Simulation summary

Within PBEsol, RuRh<sub>2</sub>Ta (P4/mmm) is found to have a volume per atom of 14.2 A^3/atom. Within LDA, Sn<sub>2</sub>Al<sub>2</sub>Se<sub>3</sub>S (Fmm2) is found to have a volume per atom of 24.1 A^3/atom. Within r²SCAN, Zn<sub>3</sub>S<sub>2</sub>Se (R3m) is found to have a volume per atom of 20.6 A^3/atom. WMoGe<sub>4</sub> (Cmmm) (at p = 3 GPa) was studied in WC, where its volume per atom equals 14.8 A^3/atom. Al<sub>3</sub>In<sub>3</sub>Sb<sub>2</sub>As<sub>4</sub> (P3m1) was studied in SG4, where its volume per atom equals 27.5 A^3/atom. Within vdW-DF-cx, AlTlSSe (Pm) is found to have a volume per atom of 26.8 A^3/atom. delafossite CuScO<sub>2</sub> (R-3m) was studied in LDA, where its volume per atom equals 12.2 A^3/atom. Experiment gives it a volume of 12.75 Å³/atom (diffraction). Within PET-MAD-S 1.6 (machine-learned potential), CaAuAgGeTe<sub>4</sub> (I-4) is found to have a volume per atom of 34.0 A^3/atom. Within MACE-MPA-0 (machine-learned potential), HfSe<sub>2</sub> (P2<sub>1</sub>/c) is found to have a volume per atom of 23.0 A^3/atom. Within PET-OMat-S (machine-learned potential), CuCs<sub>5</sub>Sb<sub>2</sub> (R-3m) is found to have a volume per atom of 46.1 A^3/atom. LaAgO (P4/nmm) was studied in HSE06, where its volume per atom equals 21.7 A^3/atom. Within PET-OMat-S (machine-learned potential), Zn<sub>2</sub>Rh<sub>3</sub>Sb (P-3m1) (uniaxial [11-20] strain of +1%) is found to have a volume per atom of 15.0 A^3/atom. LiH (Fm-3m) was studied in PET-OMAD-S (machine-learned potential), where its volume per atom equals 7.8 A^3/atom. Experiment gives it a volume of 8.16 Å³/atom (diffraction). Within HSE06, BaSiN<sub>2</sub> (I-42d) is found to have a volume per atom of 14.3 A^3/atom. As measured, BaSiN2 (Cmce) has a volume of 15.09 Å³/atom (150 K, diffraction). Within r²SCAN+SOC, Ag<sub>2</sub>BaSi<sub>2</sub> (I4/mmm) ((110) biaxial strain, ε = +2%) is found to have a volume per atom of 22.3 A^3/atom. Within PBEsol, Ni<sub>5</sub>SiAs (P4/mmm) (uniaxial [001] strain of +0.5%) is found to have a volume per atom of 11.5 A^3/atom. Within vdW-DF-C09, KYPo2 (No. 194) is found to have a volume per atom of 36.7 A^3/atom. ZnGaInO<sub>4</sub> (R3m) (at p = 4 GPa) was studied in PBEsol, where its volume per atom equals 11.4 A^3/atom. Cs2Sn2Br5I (Amm2) was studied in SevenNet-l3i5 (machine-learned potential), where its volume per atom equals 42.0 A^3/atom. Within r²SCAN+rVV10, TiHfS<sub>4</sub> (P-3m1) ((0001) biaxial strain, ε = +1.2%) is found to have a volume per atom of 21.2 A^3/atom. Within LDA, Mg<sub>2</sub>Be<sub>2</sub>STe<sub>3</sub> (P-4m2) is found to have a volume per atom of 24.0 A^3/atom. Within HSE06, Bi<sub>3</sub>In<sub>4</sub>Sb (P-43m) is found to have a volume per atom of 37.5 A^3/atom. Within PET-OMat-S (machine-learned potential), Pb2ZnSnSe4 (R-3m) is found to have a volume per atom of 26.5 A^3/atom. Within PET-OMat-S (machine-learned potential), FeGeN2 (P63/mmc) is found to have a volume per atom of 10.4 A^3/atom. AlMn<sub>3</sub>Cr<sub>2</sub> (P4/mmm) was studied in HSE06, where its volume per atom equals 11.1 A^3/atom. Within PBEsol, half-Heusler CuMgSb is found to have a volume per atom of 19.5 A^3/atom. In the lab, it shows a volume of 19.55 Å³/atom (diffraction). Within HSEsol, Si<sub>3</sub>C (R-3m) is found to have a volume per atom of 14.5 A^3/atom. Al4TeSeS2 (R3m) (at 1 GPa) was studied in r²SCAN+D3(BJ), where its volume per atom equals 24.0 A^3/atom. Within rev-vdW-DF2, AlNb<sub>2</sub> (I4/mmm) is found to have a volume per atom of 17.5 A^3/atom. Within SevenNet-0 (machine-learned potential), Al<sub>3</sub>Ga<sub>2</sub>O<sub>8</sub> (C2/m) ((010) biaxial strain, ε = -1%) is found to have a volume per atom of 10.0 A^3/atom. Zn<sub>2</sub>CuCd (P4/mmm) was studied in r²SCAN, where its volume per atom equals 14.9 A^3/atom. Pt<sub>2</sub>TaSe<sub>2</sub>S<sub>3</sub>Te (Cm) was studied in HSE06+D3(BJ), where its volume per atom equals 19.7 A^3/atom.